Calculated properties

ordered In$_{0.75}$Ga$_{0.25}$Te in Pm, No. 6, two-dimensional (2D) nanosheet, 3 layers | DFT-LDA (remark: doubtful) | ionization energy: 5.04 eV
RuScP in P$\bar{6}$2m, No. 189 | DFT-LDA | electronic DOS in a window of about ±0.4 eV centered on the Fermi energy: 0.366 states/eV per atom
Ni$_{16}$Ta$_{6}$Si$_{7}$ G phase, Si-site Bi (site 1 of 2), 1 in 7 | DFT (PBE) | electronic DOS in a window of about ±0.4 eV centered on the Fermi energy: 0.719 states/eV per atom
Re$_{3}$MoS$_{4}$Te$_{4}$ in R3m, No. 160, Mo-site Al, 1 in 4 | SevenNet-0 (machine-learned potential) | energy of substitution: 0.70 eV
Ge (germanium) in Cmcm, No. 63, (0 0 1) face, 6.6 Å film, hydrogen-capped | DFT (PBEsol) (remark: doubtful: the k-points may have missed a band edge, or a crossing of bands) | electron affinity (EA): 3.72 eV
GaIn$_{2}$As$_{3}$ in P3m1, No. 156, (11$\bar{2}$0) face, 4.2 Å film | DFT (PBEsol) | surface energy σ: 0.47 J m⁻²
GaCCl in P$\bar{3}$m1, No. 164, two-dimensional (2D) nanosheet, 1 layer | rev-vdW-DF2 | workfunction: 6.11 eV
wurtzite AlAs in P63mc, neutral As vacancy, 36-atom cell, As-rich | DFT (PBEsol) | energy of formation: 3.68 eV
Ti$_{2}$CaSrO$_{6}$ in Fm$\bar{3}$m, No. 225 | DFT-LDA | incompressibility: 203 GPa
CoNiSi4 in P4/mmm, neutral Co vacancy, under -1% of biaxial strain in the (001) plane, 24-atom cell | DFT-LDA | electronic DOS in a window of about ±0.4 eV centered on the Fermi energy: 0.236 states/eV per atom
CsCrCl$_{3}$ (cesium chromium trichloride) in C2/m, No. 12, (1 0 0) face, 18.6 Å film | DFT (PBEsol) (remark: not the ground state) | largest local spin magnetic moment μ$_{spin}$: 3.306 μB
alpha-quartz SiO2 in P3121, (0001) surface, 9.1 Å film | HSE06@PBE | ionization energy: 9.73 eV [measured: SiO2 (amorphous): ionisation energy = 9.4 eV]
MnMgN$_{2}$ in I$\bar{4}$2d, No. 122 | DFT-LDA (remark: doubtful) | electronic DOS in a window of about ±0.4 eV centered on the Fermi energy: 0.592 states/eV per atom
HfTiO4 in Pmc21, (110) surface, 3.6 Å film | DFT (PBEsol) | ionization energy: 7.49 eV
MgCaAsBr in Pmm2, No. 25, As-site S, 1 in 8 | DFT (PBE) | length of lattice vector a: 4.593 Å | length of lattice vector b: 4.734 Å | c lattice constant: 6.120 Å | mean dopant–neighbour distance over the 4 closest atoms: 2.626 Å | per-atom volume change ΔV/V$_{0}$: -0.718 %
In$_{4}$Sc$_{3}$YO$_{12}$ in R3, No. 146 | SevenNet-0 (machine-learned potential) | formation energy: -2.55 eV/atom
ordered Mg$_{0.5}$Zn$_{0.5}$O in P4/mmm, No. 123 | SevenNet-0 (machine-learned potential) | volume: 9.9 Å^3/atom
Pb$_{2}$ZrTiO$_{6}$ (PZT 50/50) in Fm$\bar{3}$m, No. 225 | DFT (PBEsol) (remark: doubtful) | average electron effective mass: 0.71 m0
FeTiSb$_{4}$ in I422, No. 97 | WC | electronic DOS in a window of about ±0.2 eV centered on the Fermi energy: 0.720 states/eV per atom | spin polarisation near the Fermi level: -28.46 % | largest local spin magnetic moment μ$_{spin}$: 2.402 μB
ordered Ge$_{0.5}$Si$_{0.5}$O$_{2}$ in P$\bar{4}$2$_{1}$m, No. 113, (1 0 0) face, 4.4 Å film | DFT-LDA | ionization energy: 7.99 eV
RhAl3 in P4/mmm, (110) surface, 6.1 Å film | r2SCAN meta-GGA | workfunction: 4.58 eV
TiWRh2 in P4/mmm | DFT (PBEsol) | electronic DOS in a window of about ±0.4 eV centered on the Fermi energy: 0.855 states/eV per atom
ordered SnS$_{0.5}$Se$_{0.5}$ in R$\bar{3}$m, No. 166, (11$\bar{2}$0) face, 4.1 Å film | HSE06 hybrid DFT | electron affinity (EA): 3.42 eV
B33 PtZr, (0 0 1) face, 10.7 Å film | DFT (PBEsol) | workfunction: 4.13 eV
rock-salt hafnium nitride in Fm$\bar{3}$m, No. 225 | DFT (PBEsol) | formation energy: -1.98 eV/atom [measured: formation enthalpy = -88.2 kcal/mol (B1, 298 K)]
VMgPO$_{6}$ in Cm, No. 8 | PET-MAD-S 1.6 (machine-learned potential) (remark: doubtful: the cell and its end members may not have kept one structure) | energy of mixing ΔE$_{mix}$ (reference states: MgV$_{2}$O$_{6}$ and MgP$_{2}$O$_{6}$, both in space group C2/m): -11.46 meV/atom
delta-titanium nitride | vdW-DF | electronic DOS in a window of about ±0.2 eV centered on the Fermi energy: 0.417 states/eV per atom | avg. Fermi velocity v$_{F}$: 7.059 10⁵ m/s
TiZnO$_{2}$Cl$_{2}$, two-dimensional (2D) nanosheet | DFT (PBEsol) (remark: doubtful) | electron affinity (EA): 5.38 eV
SiGeN$_{2}$O in P2$_{1}$, No. 4 | DFT-LDA | calculated density: 3.811 g/cc | mean nearest-neighbour (NN) spacing: 1.685 Å | length of lattice vector a: 5.330 Å | length of lattice vector b: 4.951 Å | c lattice constant: 5.347 Å | angle between the a and c axes of the conventional cell: 116.7 deg
GaSe in P-6m2 | PET-OMAD-S+D3(BJ) (machine-learned potential) | formation energy: -0.52 eV/atom [measured: formation enthalpy = -159 kJ/mol (298 K)]
marcasite chromium diantimonide, (0 1 0) face, 3.4 Å film | DFT (PBE) (remark: not the ground state) | mean nearest-neighbour (NN) spacing: 2.822 Å | film thickness (nucleus to nucleus): 2.016 Å | minimum interatomic distance: 2.822 Å
PbSn$_{2}$Si in P2$_{1}$/m, No. 11, (0 1 0) face, 4.4 Å film | r2SCAN meta-GGA | workfunction: 4.17 eV